Computed values

In3BN2P2 [P3m1], -3.6% (0001) biaxial strain by MS1 => calculated VBM–CBM gap 0.00 eV
Na2MgI4 [Cmmm] by optB88-vdW => mh* (harmonic average over directions) 0.784 m_e
LiTaS3 [Pnma], +1% (010) biaxial strain by DFT (r2SCAN) => electron effective mass m* 0.85 m_e
Cs2CrBr6 [Fm-3m], +3% uniaxial strain along [110], other dimensions held by hybrid DFT (HSE06) => calculated VBM–CBM gap 0.00 eV
W6Si3C2N [P2], +1% (001) biaxial strain by DFT (PBEsol) => near-Fermi-level density of states (DOS, window half-width ≈ 0.4 eV) 0.467 states/eV per atom, strain-induced change in total energy 3.452 meV per atom, average in-plane stress (tensile positive) 4.149 GPa
YIn3Ge4O14 [R-3m] by DFT (r2SCAN) => electron effective mass m* 0.25 m_e
SnGeSc4S8 [R3m] by DFT (r2SCAN) => calculated direct band gap 1.231 eV
Fe2NiB [I-4], -0.5% [001] uniaxial strain by DFT (r2SCAN) => calculated VBM–CBM gap 0.00 eV
KFeAlH6 [P312] by DFT (r2SCAN) => ΔEf -0.23 eV atom⁻¹
Be3HgS4 [P-43m] by DFT (r2SCAN) => elastic constant C44 48.18 GPa, Poisson's ratio (Voigt–Reuss–Hill average) 0.295, longitudinal sound speed in the polycrystalline material 5.681 km s⁻¹, transverse wave speed cT in a polycrystalline solid 3.065 km s⁻¹, Debye temperature (elastic) 396.0 K
bismuth selenide bromide (BiSeBr) [P63mc] by GW (G0W0 from LDA) => calculated VBM–CBM gap 1.85 eV [experiment: BiSeBr (Pnma): band gap 1.5 eV (experimental value quoted from Springer Materials)]
NbAl2 [P6422], lattice fixed to that of WAl2 by rev-vdW-DF2 => near-Fermi-level density of states (DOS, window half-width ≈ 0.2 eV) 0.798 states/eV per atom
HfFeAl5 [P4/mmm], -1.2% (110) biaxial strain by rMS-RPBEl (remark: doubtful: the average over energy may be far from the value at the Fermi level itself, and can even change the other way) => near-Fermi-level density of states (DOS, window half-width ≈ 0.2 eV) 0.393 states/eV per atom
Nb8Re [I4/mmm] by MACE-MPA-0 (machine-learned potential) => ΔEf -0.09 eV atom⁻¹
Cu2MnGeS4 [I-42m] by PET-OMat-S (machine-learned potential) => elastic constant C44 38.51 GPa, Poisson's ratio (Voigt–Reuss–Hill average) 0.327, longitudinal sound speed in the polycrystalline material 5.176 km s⁻¹, transverse wave speed cT in a polycrystalline solid 2.626 km s⁻¹, Debye temperature (elastic) 327.0 K
K2CdSiTe4 [Fmm2], +0.75% (010) biaxial strain by r2SCAN+rVV10 => volume 32.6 Å³ per atom
CoPdNiSi6 [P3m1] by OFR2 => volume 13.6 Å³ per atom
C7H8Te [P21], on the lattice of C7H8Se by r2SCAN+D3(BJ) => nearest-neighbor distance averaged over all atoms 1.177 Å, mean distance between the Te site and its first-shell neighbors 1.670 Å
C2H3P [Cmc21] by HSE12 => calculated VBM–CBM gap 5.00 eV
HfPt3Zn2 [P4/mmm], lattice fixed to that of VPt3Zn2 by DFT (PBEsol) => nearest-neighbor distance averaged over all atoms 2.637 Å, avg. NN distance at the Hf site (12 neighbors) 2.788 Å
Y4AlSb5 [I4/m] by DFT (PBEsol) => near-Fermi-level density of states (DOS, window half-width ≈ 0.2 eV) 0.327 states/eV per atom
Au2GaSn2 [Cmc21], +2.4% [010] uniaxial strain by DFT (r2SCAN) => first-shell Ga bond distance (max.) 2.751 Å, avg. transverse strain εT -0.928 %
NaHgN3O6 [R3] by hybrid DFT (HSE06) => volume 15.0 Å³ per atom
NbTa8 [I4/mmm], on the lattice of NbW8 by DFT (PBEsol) => near-Fermi-level density of states (DOS, window half-width ≈ 0.2 eV) 1.178 states/eV per atom